Simulation summary

Calculations on ordered Sn0.75Si0.25 (P-4m2, no. 115) with SevenNet-0 (machine-learned potential) yield a mean atomic volume of 31.7 Å³/atom.

With DFT-PBEsol, we obtain for TaSbO5 (I4mm, no. 107) (at 2.5 GPa) an effective mass of electrons of 1.21 m0.

Calculations on LaOH (Fddd, no. 70) (at 6 GPa) with r2SCAN+SOC yield an effective mass of electrons of 0.54 m0.

With PET-OMat-S (machine-learned potential), we obtain for RbBa2PCl2 (P-6m2, no. 187) an incompressibility of 23 GPa.

Calculations on cubic perovskite TlGeI3 with DFT (LDA) yield an incompressibility of 27 GPa.

Calculations on gamma-CuI with PET-OMat-S (machine-learned potential) yield an incompressibility of 41 GPa. In the lab, it shows a bulk modulus of 36.6 GPa (powder, high-pressure neutron diffraction).

With MACE-MPA-0 (machine-learned potential), we obtain for LuScSi2O7 (C2) (+1.2% biaxial strain in the (100) plane) a ΔE vs. the undeformed cell of 2.532 meV/atom and a mean biaxial stress (tension positive) of 2.770 GPa.

Calculations on Li2SnTeO6 (R3) with DFT-r2SCAN yield a formation energy of -1.79 eV atom⁻¹.

Calculations on a nanosheet of ordered ScSbSe0.5STe1.5 with HSEsol yield an EA of 4.50 eV.

Calculations on ordered ZrS0.2Se1.8 (P3m1, no. 156) with PBE+D3(BJ) yield a mean atomic volume of 24.1 Å³/atom.

With DFT-PBE, we obtain for RhCo2 (P-6m2, no. 187) (-2% uniaxial strain along [0001]) an average strain perpendicular to the loading direction of 0.485 %.

With DFT-PBE, we obtain for YNbO4 (P2_1/c, no. 14) (-2.4% uniaxial strain along [001]) a ΔE vs. the undeformed cell of 3.608 meV/atom and an applied uniaxial stress (σ > 0 for tension) of -3.407 GPa.